Simulation summary

YAlO$_3$ perovskite, under biaxial strain of -2.4% in the (001) plane by r2SCAN meta-GGA -> a-axis length 5.198 Å, b 7.201 Å, lattice parameter c 5.269 Å, density 5.520 g/cm3, average nearest-neighbour interatomic distance 1.951 Å, shortest Y–X distance (X in the first shell) 2.253 Å [experiment: YAlO3 (Pnma): a = 5.33, b = 7.37, c = 5.18 Å (on the paper's own axes); unstrained YAlO3 (perovskite, Pnma): density 5.35 g/cm³ (from unit-cell volume)]
Tl2O2ClI (Pmm2) by r2SCAN+D3(BJ) -> a-axis length 3.839 Å, b 4.162 Å, lattice parameter c 8.859 Å, density 7.076 g/cm3, average nearest-neighbour interatomic distance 2.401 Å, mean interatomic distance between chlorine and its 2 nearest neighbouring atoms 2.652 Å